First-principles data

Q: What does r2SCAN give for K2PbW2O8 (space group No. 166)?
A: The cell volume per atom is 17 Å^3/atom.

Task: estimate the PBEsol result for LaCo2SiP (space group I4mm).
Answer: cell volume per atom 15 Å^3/atom

Q: What does r2SCAN+D3(BJ)-ATM+SOC give for Ta3W (space group No. 123)?
A: The cell volume per atom is 17 Å^3/atom.

Q: What does r2SCAN+D3(BJ) give for NbMoS4 (space group No. 8)?
A: The cell volume per atom is 18 Å^3/atom.

Task: estimate the MACE-MPA-0 (machine-learned potential) result for TiVC (space group I-42d).
Answer: cell volume per atom 12 Å^3/atom

Task: estimate the MACE-MPA-0 (machine-learned potential) result for AlGaTiO5 (space group No. 36).
Answer: cell volume per atom 11 Å^3/atom

Q: What does PBEsol give for SnSeTe (space group No. 12)?
A: The cell volume per atom is 27 Å^3/atom.

Q: What does PBEsol give for YScSb2 (space group No. 59)?
A: The cell volume per atom is 27 Å^3/atom.

Q: What does PBEsol give for B4AlSb2PAs2 (space group No. 44)?
A: The cell volume per atom is 17 Å^3/atom.

Task: estimate the PBEsol result for V6CuP (space group No. 143).
Answer: cell volume per atom 12 Å^3/atom

Task: estimate the r2SCAN result for SrRhIrGe2 (space group No. 22).
Answer: cell volume per atom 19 Å^3/atom

Task: estimate the PBEsol result for Ba4YO5 (space group I4).
Answer: cell volume per atom 19 Å^3/atom

Q: What does r2SCAN+SOC give for TiRhPtPd (space group No. 2)?
A: The cell volume per atom is 15 Å^3/atom.

Q: What does MACE-MPA-0 (machine-learned potential) give for YNbSe4 (space group No. 15)?
A: The cell volume per atom is 25 Å^3/atom.

Task: estimate the MACE-MPA-0 (machine-learned potential) result for Sc5SiS5 (space group No. 12).
Answer: cell volume per atom 20 Å^3/atom

In experiments on AmP (Fm-3m), the volume is 23.29 Å³/atom (diffraction).
Task: estimate the r2SCAN result for AmP (space group No. 225).
Answer: cell volume per atom 24 Å^3/atom

Task: estimate the rev-vdW-DF2 result for Sc8Se6Te5S (space group No. 6).
Answer: cell volume per atom 26 Å^3/atom

Task: estimate the r2SCAN+D3(BJ) result for Sr2CaAu (space group No. 62).
Answer: cell volume per atom 37 Å^3/atom

Q: What does PBEsol give for Y4Ni3PdAs4 (space group No. 25)?
A: The cell volume per atom is 18 Å^3/atom.

Q: What does r2SCAN+SOC give for Fr3YLu2S6 (space group No. 12)?
A: The cell volume per atom is 29 Å^3/atom.

Q: What does r2SCAN give for Mg3ZnC4N8 (space group No. 166)?
A: The cell volume per atom is 11 Å^3/atom.

Task: estimate the HSE06 result for Ba6TiO8 (space group No. 225).
Answer: cell volume per atom 20 Å^3/atom

Q: What does PBEsol give for Ga3N2P (space group No. 36)?
A: The cell volume per atom is 14 Å^3/atom.

Task: estimate the r2SCAN result for MoW2Ge3Si3 (space group Amm2).
Answer: cell volume per atom 14 Å^3/atom

Q: What does PBEsol give for HfMn5O6 (space group No. 174) (remark: not the ground state)?
A: The cell volume per atom is 11 Å^3/atom.

Task: estimate the PBEsol result for Pd2CuSn (space group No. 225).
Answer: cell volume per atom 15 Å^3/atom

Measurements on TiIr3 (Pm-3m) find a volume of 14.21 Å³/atom (diffraction).
Q: What does optPBE-vdW give for Cu3Au-type TiIr3?
A: The cell volume per atom is 15 Å^3/atom.

Task: estimate the PET-MAD-S 1.6 (machine-learned potential) result for Y3GeC (space group Cmcm).
Answer: cell volume per atom 22 Å^3/atom

Q: What does r2SCAN+D3(BJ) give for VSn2TaTe5Se3 (space group No. 6)?
A: The cell volume per atom is 28 Å^3/atom.

Task: estimate the SG4 result for Ba2Y2TeSe3H2 (space group No. 69).
Answer: cell volume per atom 27 Å^3/atom

Q: What does PET-OMat-S (machine-learned potential) give for PtCo3Ge4 (space group No. 6)?
A: The cell volume per atom is 14 Å^3/atom.

Task: estimate the MACE-MPA-0 (machine-learned potential) result for ScGa2InO6 (space group No. 15).
Answer: cell volume per atom 12 Å^3/atom